Simulation summary

Q: What does r²SCAN give for Mn2BeAl (space group Fm-3m)?
A: The ρ_calc is 4.88 g/cm^3, the signed distance to the hull of all other phases (positive above) is 119 meV per atom, the cohesion energy is 3.60 eV per atom and the density of states at the Fermi energy is 0.46 per eV per atom.

Task: estimate the GGA-PBEsol result for tetragonal ScZrN₂ (scandium zirconium nitride) (space group P4/mmm, No. 123).
Answer: average volume per atom 11.4 Å^3/atom

Q: What does r2SCAN+rVV10 give for triclinic FeSeCl₇ (space group P1, No. 1)?
A: The ΔEf is -0.80 eV per atom.

Q: What does vdW-DF-cx give for trigonal copper(I) iodide (space group P3m1, No. 156)?
A: The average volume per atom is 26.3 Å^3/atom.
As measured, CuI (F-43m) has a volume of 29.08 Å³/atom (diffraction).

Task: estimate the r2SCAN+rVV10 result for monoclinic RbNi₂P₂ (rubidium nickel phosphide) (space group C2/c, No. 15).
Answer: net magnetic moment μ 0.00 μB/atom

Q: What does r²SCAN give for RbGdTe4 (space group P4/nbm)?
A: The ΔEf is -1.10 eV per atom.

Task: estimate the r²SCAN result for SrSiO3 (space group P-1).
Answer: net magnetic moment μ 0.00 μB/atom

Task: estimate the r²SCAN result for Ba3Al8 (space group Immm) (remark: the magnetic order is undecided).
Answer: net magnetic moment μ 0.02 μB/atom

Q: What does r²SCAN give for rhombohedral barium hexafluorosilicate (space group R3̄, No. 148)?
A: The theoretical energy gap is 8.88 eV.

Task: estimate the r2SCAN+U+rVV10 result for LiMnGe2O6 (space group Cmce).
Answer: site magnetic moment (max.) 3.28 μ_B, saturation magnetisation μ_0M_s 0.00 T and ferromagnetic stabilization energy relative to the lowest competing magnetic order -3.9 meV per magnetic atom

Task: estimate the r2SCAN+U result for rhombohedral CoMoF₆ (cobalt molybdenum fluoride) (space group R3̄, No. 148).
Answer: average volume per atom 13.3 Å^3/atom

Q: What does r²SCAN give for orthorhombic Mg-Ti-Rh-Pd compound MgTi₂Rh₅Pd₄ (space group Pmm2, No. 25)?
A: The ρ_calc is 10.17 g/cm^3, the signed distance to the hull of all other phases (positive above) is 29 meV per atom, the cohesion energy is 5.14 eV per atom and the density of states at the Fermi energy is 0.64 per eV per atom.

Task: estimate the r²SCAN result for Mn5O8 (space group R-3m).
Answer: average volume per atom 11.2 Å^3/atom
As measured, Mn5O8 (C2/m) has a volume of 10.42 Å³/atom (diffraction).

Q: What does r2SCAN+U give for monoclinic RbCoO₂ (rubidium cobalt oxide) (space group P2₁, No. 4)?
A: The ρ_calc is 4.47 g/cm^3 and the signed distance to the hull of all other phases (positive above) is 24 meV per atom.
As measured, RbCoO2 (orthorhombic, Pbca) has a density of 4.46 g/cm³ (powder, directly measured, not X-ray density).

Q: What does r²SCAN give for tetragonal AgRe₂O₆ (silver rhenium oxide) (space group P4/mmm, No. 123)?
A: The ΔEf is -1.46 eV per atom.

Q: What does HSE give for orthorhombic perovskite CaCrO₃?
A: The theoretical energy gap is 2.06 eV.